Calculated properties

In2Cu2Te3S in C2, monoclinic was studied in PET-OMat-S (machine-learned potential) (remark: without LO-TO splitting), where its top zone-centre optical mode equals 264 cm^-1.
Within PBEsol, the Ni-Pt-Ag-Bi compound Ni2PtAg3Bi6 in R-3, rhombohedral (+1% (0001) biaxial strain) (remark: without LO-TO splitting) is found to have a top zone-centre optical mode of 182 cm^-1.
Measurements on SiP (Cmc21) find a highest zone-centre phonon of 554 cm⁻¹ (polarised Raman). silicon phosphide (SiP) in C2/m, monoclinic was studied in r2SCAN+rVV10 (remark: without LO-TO splitting), where its top zone-centre optical mode equals 553 cm^-1.
Y5InN6 in P2/m (+2.4% biaxial strain in the (010) plane) was studied in HSE06 (remark: without LO-TO splitting), where its top zone-centre optical mode equals 570 cm^-1.
Within r2SCAN+rVV10, Zr2Sn2PtS10 (zirconium tin platinum sulfide) in P-3m1, trigonal (remark: without LO-TO splitting) is found to have a top zone-centre optical mode of 366 cm^-1.
the Nb-Ru-Zn compound NbRuZn in P63/mmc, hexagonal was studied in HSE06 (remark: without LO-TO splitting), where its top zone-centre optical mode equals 277 cm^-1.
Al2In3P2Sb3 in R3m, rhombohedral was studied in HSE06 (remark: without LO-TO splitting), where its top zone-centre optical mode equals 424 cm^-1.
Bi3FeO (bismuth iron oxide) in Pm-3m, cubic (at the lattice parameters of Bi3GaO) was studied in r2SCAN (remark: doubtful; without LO-TO splitting), where its top zone-centre optical mode equals 116 cm^-1.